ordered Ba0.5Sr0.5ZrO3 in Amm2, orthorhombic, initial space group Cm
functional: DFT (LDA)
remark: doubtful: it includes the strain energy of another functional's geometry
energy relative to the Amm2 structure: 0.01 meV/atom

CdZn2O3 in P3m1, trigonal, +1% biaxial strain parallel to (0001)
functional: DFT-PBE
energy relative to the unstrained cell: 1.227 meV/atom
mean in-plane stress, positive in tension: 1.539 GPa

CdAl4O7 in C2/c, -1.2% uniaxial strain along [100]
functional: WC
mean electron mass: 0.40 m_e

TaSnS4, ultrathin sheet, +1.5% in-plane uniaxial strain perpendicular to the shortest lattice vector
functional: CHGNet 0.3.0 (machine-learned potential)
energy relative to the unstrained cell: 0.635 meV/atom
uniaxial stress, positive in tension: 0.315 N/m

AlB2-type TiB2
functional: PET-OMAD-S (machine-learned potential)
volume: 8.4 Å³/atom
measured: volume 8.59 Å³/atom (diffraction)

PbHfO3 in I4/m, tetragonal
functional: DFT-PBE
hole mass (harmonic mean over directions): 1.117 m_e

NaLiHgTe2 in P-4m2, tetragonal
functional: DFT-PBEsol
bulk modulus: 30 GPa

GeSnCl4, sheet
functional: HSE03
ionization energy: 7.32 eV

MnFe2Pt2Co7 in Pmm2, orthorhombic
functional: DFT-r2SCAN
computed band gap: 0.00 eV

GeBr4 in P21/c, +3% biaxial strain in the (001) plane
functional: r2SCAN+D3(BJ)
volume: 35.7 Å³/atom
measured: unstrained GeBr4 (P21/c): volume 34.68 Å³/atom (93 K, diffraction)

La2Ni4GeP3 in P4mm, tetragonal
functional: DFT-PBE
energy of formation: -0.93 eV/atom

Hg4SeTe3 in R3m, on the lattice of Cd4SeTe3
functional: DFT-PBEsol
mean distance to the nearest neighbour: 2.746 Å
mean distance from the Hg site to its 4 nearest neighbours: 2.770 Å

zinc blende AlSb
functional: DFT-PBEsol
volume: 29.2 Å³/atom
measured: volume 28.86 Å³/atom (diffraction)

ordered Sn0.5Si0.5O2 in P2_1, monoclinic, sheared by +0.75% between the [001] and [010] axes
functional: DFT-HSE06
computed band gap: 4.96 eV

ordered Hf0.25Ti0.75O2 in C2/m, monoclinic, sheared by +0.75% between the [100] and [010] axes
functional: DFT-PBEsol
remark: doubtful
mean electron mass: 0.91 m_e

Cs2AgGaCl6 in P-3m1, trigonal, uniaxially strained by +2.4% along [0001]
functional: HSE06@PBE
computed band gap: 3.95 eV